{"formula": "kesterite Cu2ZnGeS4", "sg": "I-4", "measured": "refractive index 2.65 (at 886 nm, variable-angle spectroscopic ellipsometry)", "xc": "mBEEF", "absorption edge at α = 10 μm⁻¹ [eV]": 1.896, "R(589 nm) [%]": 30.89, "refractive index at 589 nm": 3.145, "imaginary part of the refractive index at 589 nm": 1.010, "refractive index at 193 nm": 2.765, "imaginary part of the refractive index at 193 nm": 1.172}
{"formula": "Cu8P", "sg": "I4/mmm", "case": "(100) surface, 7.6 Å film", "xc": "r²SCAN", "E_surf [J/m2]": 1.50}
{"formula": "Pt3Ge2", "sg": "Cmcm", "xc": "r²SCAN", "D(E) averaged from about 0.4 eV below to about 0.4 eV above EF [states/eV per atom]": 0.377}
{"formula": "BaCuSnSb", "sg": "No. 11", "xc": "BEEF-vdW", "D(E) averaged from about 0.4 eV below to about 0.4 eV above EF [states/eV per atom]": 0.415}
{"formula": "CoFe", "sg": "No. 67", "case": "(010) surface plane, 5.9-Å-thick slab", "xc": "EAM (force field)", "E_surf [J/m2]": 1.76}
{"formula": "CaTaN2", "sg": "R-3m", "measured": "formation enthalpy -643.7 kJ/mol (powder, high-temperature oxide melt drop solution calorimetry)", "xc": "PET-MAD-S 1.6 (machine-learned potential)", "heat of formation [eV atom⁻¹]": -1.46}
{"formula": "Y₄Ga₂O", "sg": "No. 139", "case": "(100) surface plane, 4.5-Å-thick slab", "xc": "BEEF-vdW", "D(E) averaged from about 0.2 eV below to about 0.2 eV above EF [states/eV per atom]": 0.600}
{"formula": "Cd3ZnS4", "sg": "P3m1", "case": "Mn substituting for Zn (site 1 of 2), 1 in 6", "xc": "HSE06", "remark": "doubtful: it includes the strain energy of another functional's geometry", "substitution energy [eV]": -0.59}
{"formula": "LaTeO₄F", "sg": "No. 12", "case": "(110) surface plane, 11.8-Å-thick slab", "xc": "HSE06", "mean nearest-neighbor separation [Å]": 1.917, "slab thickness between the outermost nuclei [Å]": 12.62, "closest atom–atom distance [Å]": 1.787}
{"formula": "Re2SSeTe2", "sg": "P-1", "case": "sheet, 2 layers", "xc": "mBEEF", "electron affinity χ [eV]": 4.24}
{"formula": "gallia", "sg": "No. 160", "case": "Sn substitutional on Ga (5-fold site), 1-in-14 replacement", "xc": "MACE-MPA-0 (machine-learned potential)", "substitution energy [eV]": 1.83}
{"formula": "B20 PtAl", "case": "Si substitutional on Pt, 12.5% Si substitution", "xc": "GGA-PBEsol", "D(E) averaged from about 0.4 eV below to about 0.4 eV above EF [states/eV per atom]": 0.271}
{"formula": "K₂CdSnS₄", "sg": "No. 82", "case": "(100) surface plane, 18.1-Å-thick slab", "xc": "HISS", "calculated minimum direct energy gap [eV]": 3.371}
{"formula": "In₂Ga₂S₃Se", "case": "2D slab", "xc": "r²SCAN", "remark": "doubtful", "IP [eV]": 6.46}
{"formula": "Mn₂ZrWO₈", "sg": "No. 65", "case": "(010) surface plane, 10.5-Å-thick slab", "xc": "r2SCAN+rVV10", "remark": "not the ground state", "E_surf [J/m2]": 0.55}
{"formula": "Be2Zn3Se5", "sg": "R3m", "xc": "GGA-PBEsol", "volume [Å^3/atom]": 20.2}